| compound | symmetry | system | theory | remark | result | observed |
|---|---|---|---|---|---|---|
| TiFe | Pm-3m | +3.6% biaxial strain in the (001) plane, other dimensions held | r²SCAN | - | mean Fermi speed 5.341 10⁵ m/s; total energy per atom referenced to zero strain 49.49 meV atom⁻¹; mean in-plane stress (negative in compression) 15.96 GPa | - |
| WGeSi | Cm | - | revTPSS | doubtful: it includes the strain energy of another functional's geometry | E$_{form}$ -0.28 eV/atom | - |
| ZrMoN2 | P-6m2 | at 10 GPa | r²SCAN | - | density of states N(E) averaged over approximately E$_F$ ± 0.2 eV 0.464 states/eV per atom; mean Fermi speed 2.766 10⁵ m/s | - |
| TaScP$_2$ | P-3m1 | ε$_{biax}$ = +3% in the (0001) plane | PET-MAD-S 1.6 (machine-learned potential) | - | total energy per atom referenced to zero strain 21.85 meV atom⁻¹; mean in-plane stress (negative in compression) 6.745 GPa | - |
| SnGeSe$_4$ | P2$_1$/c | [010] axis strained uniaxially by -0.8% | PBEsol | - | distance from germanium to the furthest atom in its first coordination sphere 2.792 Å; average transverse strain 0.202 % | - |
| Mo$_4$Se$_3$Te$_5$ | Pm | [010] axis strained uniaxially by +3% | rVV10 | - | total energy per atom referenced to zero strain 5.555 meV atom⁻¹; uniaxial tensile stress (negative in compression) 2.242 GPa | - |
| PtCuGe2 | Pnnm | - | PBE | - | cell volume per atom 16.9 Å3/atom | - |
| Tl$_3$AsSe$_3$ | R3m | ε$_{biax}$ = -1% in the (10-10) plane | PBE | - | hole effective mass (harmonic mean over directions) 0.684 m_e; total energy per atom referenced to zero strain 0.254 meV atom⁻¹; mean in-plane stress (negative in compression) -0.165 GPa | - |
| Sc2InAlN4 | Pmmm | - | PET-MAD-S 1.6 (machine-learned potential) | - | lowest q = 0 optical phonon frequency ν$_{opt}$ (minus sign if imaginary) -105.9 cm⁻¹ | - |
| ScPb2NbO6 | Pmm2 | +1.6% uniaxial strain along [010], other dimensions held | PBEsol | doubtful | hole effective mass (harmonic mean over directions) 0.535 m_e | - |
| Cd$_3$Te$_3$O$_{10}$ | P2$_1$ | - | HSE06@PBE | - | theoretical smallest direct gap 3.514 eV | - |
| GaB$_4$P$_5$ | Cm | - | PBEsol | - | cell volume per atom 13.0 Å3/atom | - |
| InSc$_2$N$_3$ | Immm | at a pressure of 4 GPa | PBE | - | length of lattice vector a 3.232 Å; unit-cell parameter b 4.557 Å; lattice constant c 9.619 Å; density 5.786 g/cc; average nearest-neighbor distance 2.234 Å; shortest bond length from Sc to its first coordination sphere 2.211 Å | - |
| FeLiPO$_4$ | R-3 | ε$_{biax}$ = +3% in the (0001) plane | PBE | not the ground state | cell volume per atom 12.3 Å3/atom | unstrained FeLiPO4 (Pnma): volume 10.39 Å³/atom (293 K, diffraction) |
| FeV | Pm-3m | ε$_{biax}$ = -1.5% in the (001) plane | PBEsol | - | cell volume per atom 11.3 Å3/atom | unstrained FeV (Pm-3m): volume 12.32 Å³/atom (diffraction) |
| GaRhEu | Pnma | - | PBE+U | - | net spin moment 2.37 μ_B/atom | - |
| Cd$_2$SSe | P4/mmm | - | PW91 | - | bulk modulus B$_0$ 68 GPa | - |
| InGaS2 | - | sheet, on the lattice of InGaSe2 | r²SCAN | doubtful | E$_{vac}$ − E$_{VBM}$ 6.41 eV | - |
| NiPd$_2$Si$_6$ | P-3m1 | - | LAK | - | density of states N(E) averaged over approximately E$_F$ ± 0.2 eV 0.308 states/eV per atom | - |
| GaTaAs2Br2 | Pm | - | PBE+D3(BJ) | doubtful | hole effective mass (harmonic mean over directions) 0.603 m_e | - |
| CdMgBr$_4$ | - | two-dimensional structure | r²SCAN | - | lowest q = 0 optical phonon frequency ν$_{opt}$ (minus sign if imaginary) 59.82 cm⁻¹ | - |
| Zn$_2$CdS$_2$Se | I-4m2 | [100] axis strained uniaxially by +2% | PBEsol | without LO-TO splitting | highest phonon wavenumber at q = 0 (without LO–TO splitting) 302 cm⁻¹ | - |
| Zr$_2$SrBaO$_6$ | Amm2 | [001] axis strained uniaxially by +2.4% | PBEsol | - | length of lattice vector a 8.269 Å; unit-cell parameter b 5.826 Å; lattice constant c 6.036 Å; density 5.749 g/cc; average nearest-neighbor distance 2.193 Å; shortest bond length from Zr to its first coordination sphere 2.051 Å | - |
| ScInZn$_3$O$_6$ | R3m | - | mBJ | - | hole effective mass (harmonic mean over directions) 1.576 m_e | - |